Calculated properties

DFT-PBEsol run on cadmium diphosphide [I4_122, No. 98], at the lattice parameters of CdAs2 finished: computed band gap Eg = 0.27 eV; vs experimental value: unstrained CdP2 (P43212): band gap = 2.06 eV (single crystal, 300 K)
DFT-r2SCAN run on VSn2S3Se3 [P3m1] finished: computed band gap Eg = 0.00 eV
HSE06@PBE run on ordered Sn0.125Si0.875C [Cm, No. 8], P = 3 GPa finished: computed band gap Eg = 2.53 eV
DFT-HSE06 run on ordered Ge0.75Si0.25 [Pmn2_1, No. 31], -0.75% [001] uniaxial strain finished: computed band gap Eg = 0.77 eV
LAK run on SrPbSiGeO6 [Pmmm, No. 47], biaxially strained by +3% in the (001) plane finished: computed band gap Eg = 0.75 eV
DFT-PBEsol run on AgCuSn2 [P3m1, No. 156] finished: computed band gap Eg = 0.00 eV
DFT-PBE run on Fe3TlSe3 [P6_3/m, No. 176], at the lattice parameters of Fe3TlTe3 finished: computed band gap Eg = 0.00 eV
DFT-PBE run on Hf2CoNi2Si4 [Imm2, No. 44] finished: computed band gap Eg = 0.00 eV
HSEsol run on MgMn2Te3 [P-3m1, No. 164] finished: computed band gap Eg = 1.56 eV
GW (G0W0 from PBE) run on ordered AlP0.5As0.5 [R3m, No. 160], +1.5% [11-20] uniaxial strain finished: computed band gap Eg = 1.99 eV
DFT-PBEsol run on D022 VPd3, biaxially strained by +2.4% in the (001) plane finished: computed band gap Eg = 0.00 eV
GW (G0W0 from PBE) run on GaBAs2 [P-4m2] finished: computed band gap Eg = 0.91 eV
DFT (LDA) run on Na2PdH2 [I4/mmm, No. 139] finished: computed band gap Eg = 0.00 eV
HSE06@PBE run on ordered Hf0.75Zr0.25O2 [P-4m2, No. 115], biaxially strained by -3% in the (001) plane finished: computed band gap Eg = 6.36 eV
PBE+D3 run on SnCdO2 [P4/nmm, No. 129] finished: computed band gap Eg = 1.09 eV
rVV10 run on beta-Sn [I41/amd] finished: computed band gap Eg = 0.00 eV; vs experimental value: band gap = 0 eV (a metal, no gap)
DFT-HSE06 run on VCoSi [F-43m, No. 216] finished: computed band gap Eg = 1.43 eV
r²SCAN+SOC run on rock-salt scandium monoselenide [Fm-3m, No. 225] finished: computed band gap Eg = 0.00 eV
PW91 run on InBP2 [R3m, No. 160] finished: computed band gap Eg = 0.00 eV
HSE06@PBE run on anhydrous magnesium chloride [P4_2/mnm, No. 136] finished: computed band gap Eg = 5.95 eV; vs experimental value: MgCl2 (R-3m): band gap = 9.2 eV
DFT-r2SCAN run on InGaAlP3 [Imm2] finished: computed band gap Eg = 1.84 eV
WC run on aurous chloride, two-dimensional structure, +1% in-plane biaxial strain finished: computed band gap Eg = 2.26 eV
HSE03 run on ordered Si0.5Sn0.5O2 [Cmmm, No. 65] finished: computed band gap Eg = 3.74 eV
WC run on YAg3 [Fm-3m] finished: computed band gap Eg = 0.00 eV